Simulation summary

PET-MAD-S 1.6 (machine-learned potential) run on LaAgTe (space group P4/nmm), +1.5% uniaxial strain along [100], other dimensions held finished: lowest optical phonon at the zone centre (negative if imaginary) = 26.36 cm⁻¹
PBEsol+D3 run on Tl₂Ga₃P₃S₃ (space group No. 6) finished: computed band gap = 0.59 eV
PET-OMAD-S (machine-learned potential) run on Al₃NPAs (space group No. 156) finished: bulk modulus = 91 GPa
SOGGA11 run on NbMoNiAl (space group F-43m) finished: lowest optical phonon at the zone centre (negative if imaginary) = 159.0 cm⁻¹
PET-OMAD-S (machine-learned potential) run on Al₄NAs₂P (space group No. 82) finished: volume = 18.3 Å³/atom
DFT-PBEsol run on Sr2InTaO6 (space group C2/m) finished: computed smallest direct gap = 4.017 eV; vs experimental value: Sr2InTaO6 (P21/c): band gap = 3.84 eV (powder, diffuse reflectance)
PET-OMAD-S (machine-learned potential) run on PdAlSn (space group No. 216) (remark: without LO-TO splitting) finished: top optical phonon = 214 cm-1
DFT (LDA) run on 3R-WS₂ (space group No. 160), 1 GPa finished: computed smallest direct gap = 1.854 eV; vs experimental value: WS2 (3R, R3m) at ambient pressure: smallest direct gap = 2.06 eV (77 K, A exciton transition energy, exciton binding not added)